* monoclinic Fr3AtI2Br3Cl3 (space group Cm, no. 8): hybrid DFT (HSE06) (remark: doubtful: it includes the strain energy of another functional's geometry) energy of mixing from FrIBrCl and FrAtBrCl in the R3m structure -0.072 meV/atom
* monoclinic ordered CuInSe0.5S0.5Te (space group C2, no. 5): PET-MAD-S 1.6+D3(BJ) (machine-learned potential) elastic Debye temperature 211.3 K
* Pt2Mo-type MoNi2: LAK computed band gap 0.00 eV
* Co2Zn2Ge (space group P-3m1): optPBE-vdW computed band gap 0.00 eV
* cubic intermetallic ScLiZnAl (space group F-43m, no. 216): DFT (r2SCAN) volume 16.0 Å³ per atom
* orthorhombic tungsten aluminum oxide (WAlO4) (space group Cmmm, no. 65), +2.4% biaxial strain parallel to (010): hybrid DFT (HSE06) lowest optical phonon at the zone centre (negative if imaginary) 114.0 cm⁻¹
* orthorhombic ordered AgIn0.5Ga0.5O2 (space group Pnnm, no. 58): B1WC computed band gap 1.71 eV
* 3R beta-CuCNS: DFT (r2SCAN) volume 16.9 Å³ per atom [expt.: CuCNS (Pbca): volume = 16.53 Å³/atom (diffraction)]
* triclinic ordered AgBSe0.5S1.5 (space group P1, no. 1): DFT-PBEsol mean electronic relative permittivity 6.612, long-wavelength refractive index (mean over directions) 2.571
* trigonal strontium silver copper phosphide (Sr3Ag2Cu2P4) (space group P-3m1, no. 164): DFT (r2SCAN) formation energy -0.69 eV per atom
* orthorhombic potassium sodium gold selenide (KNa2AuSe2) (space group Pnnm, no. 58): hybrid DFT (HSE06) formation energy -0.97 eV per atom
* orthorhombic La5YSnSiC2 (space group Immm, no. 71): DFT (r2SCAN) mean distance from La to its 2 nearest neighbours 2.594 Å